Calculated properties

## Mg3Si2 in P4_32_12
PET-MAD-S 1.6 (machine-learned potential) results
atomic volume: 18.8 Å3/atom

## ScSbS3 in C2/m
rev-vdW-DF2 results
atomic volume: 21.5 Å3/atom

## CoGeTe in Pbca
PBEsol results
atomic volume: 17.2 Å3/atom

## Rb2TeBr4I2 in I4/m
PET-MAD-S 1.6 (machine-learned potential) results
atomic volume: 38.7 Å3/atom

## Ru2Co3Ni2 in R3m
PET-OMat-S (machine-learned potential) results
atomic volume: 11.9 Å3/atom

## Hf3Nb3B4 in Amm2
HSE06 results
atomic volume: 13.5 Å3/atom

## MgCdSe2 in R-3m
r2SCAN results
atomic volume: 21.8 Å3/atom

## ordered CdS0.2Te0.8 in Cm
Stillinger-Weber (force field) results
atomic volume: 32.0 Å3/atom

## ordered Ti2Si0.5Ge0.5WC4 in Cm
PET-MAD-S 1.6 (machine-learned potential) results
atomic volume: 12.6 Å3/atom

## CsCN5O2 in Cc
PBEsol results
atomic volume: 16.8 Å3/atom

## CaLa2Zn3 in P4/mmm
HSE06 results
atomic volume: 26.7 Å3/atom

## Mg2Hg4Se5S in P1
PBEsol results
atomic volume: 27.3 Å3/atom

## Ti4CoNiAl5 in Pm
HSEsol results
atomic volume: 14.9 Å3/atom

## Al2O3 in Cmc21
PBEsol results
atomic volume: 13.3 Å3/atom
experimental value: Al2O3 (R-3c): volume = 8.47 Å³/atom (diffraction)

## Mg3SeTe2 in Cm
HSE06 results
atomic volume: 31.0 Å3/atom

## Ru5Ni3 in P-6m2
PBEsol results
atomic volume: 12.4 Å3/atom

## CoAgCu2 in R3m
PBEsol results
atomic volume: 12.6 Å3/atom

## V2MnRu3 in P4/mmm
PBEsol results
remark: not the ground state
atomic volume: 13.1 Å3/atom

## Ti2TaAl9 in C2/m
PET-MAD-S 1.6 (machine-learned potential) results
atomic volume: 15.6 Å3/atom

## Fe2Ni3Al3 in Amm2
LDA results
remark: doubtful
atomic volume: 11.0 Å3/atom

## Ag2In2STe3 in C2
r2SCAN results
atomic volume: 31.4 Å3/atom

## W2Ru2Cu3Ni in Fmmm
HSE06 results
atomic volume: 13.0 Å3/atom

## CoPt5Ni6 in Immm
r2SCAN results
atomic volume: 12.8 Å3/atom

## Hf6Ga2N in P4/mmm
PBEsol results
atomic volume: 17.8 Å3/atom

## La4NiPt5Mn2Si8 in Fmm2
HSE06 results
atomic volume: 18.0 Å3/atom

## ordered K0.6Na0.4I in Immm
PET-OMAD-S (machine-learned potential) results
atomic volume: 38.9 Å3/atom

## Ag2MnCr2S6 in C2/m
r2SCAN results
atomic volume: 20.5 Å3/atom

## LaYSn2 in Pm
PBEsol results
atomic volume: 28.9 Å3/atom

## InLuO3 in Cmcm
MACE-MPA-0 (machine-learned potential) results
atomic volume: 12.3 Å3/atom

## Au5Ag2Cu in I4/mmm
r2SCAN results
atomic volume: 16.7 Å3/atom

## Zr2AgIn in P4/mmm
r²SCAN+rVV10 results
atomic volume: 20.5 Å3/atom

## Ti2TaGe6 in C222
r²SCAN+D3(BJ) results
atomic volume: 15.5 Å3/atom